First-principles data

Q: What does DFT-PBEsol give for tetragonal SnHfSe4 (space group P-42c)?
A: The electronic DOS in a window of about ±0.4 eV centered on the Fermi energy is 0.236 states/eV per atom.

Task: estimate the DFT-HSE06 result for tetragonal Ni4Cu3 (space group I4/mmm) (-1.5% biaxial strain parallel to (001)).
Answer: magnetization M 0.44 μB per atom

Q: What does SOGGA11 give for tetragonal ScFeGe (space group I4/mmm) (FM spin arrangement)?
A: The volume per atom is 17.1 Å^3/atom.

Q: What does MACE-MPA-0 (machine-learned potential) give for tetragonal ZnSe (space group P4_2/mnm) (+0.75% biaxial strain parallel to (100))?
A: The volume per atom is 25.0 Å^3/atom.
As measured, unstrained ZnSe (F-43m) has a volume of 22.76 Å³/atom (diffraction).

Task: estimate the DFT-PBEsol result for monoclinic La2Zr2O7 (space group C2/m) (+3% biaxial strain parallel to (001), zero out-of-plane strain) (remark: doubtful).
Answer: hole effective mass (harmonic mean over directions) 1.910 m_0

Q: What does PET-OMAD-S (machine-learned potential) give for tetragonal Sc4LiAg3 (space group P4/mmm)?
A: The elastic modulus C44 is 42.79 GPa, the VRH Poisson's ratio is 0.312, the longitudinal wave velocity of the polycrystalline aggregate is 4.363 km/s, the vt (polycrystal) is 2.279 km/s and the Debye temperature from elastic constants is 282.1 K.

Task: estimate the PET-OMat-S (machine-learned potential) result for tetragonal UAuAs2 (space group P4/nmm).
Answer: polycrystalline shear modulus in the Voigt-Reuss-Hill approximation 18.68 GPa, aggregate Young's modulus Y (VRH) 52.64 GPa, elastic modulus C11 137.7 GPa, elastic modulus C12 104.6 GPa, elastic modulus C13 64.53 GPa and elastic modulus C33 130.7 GPa

Q: What does DFT-HSE06 give for paraelectric PbBi2Ta2O9?
A: The computed electronic band gap is 2.96 eV.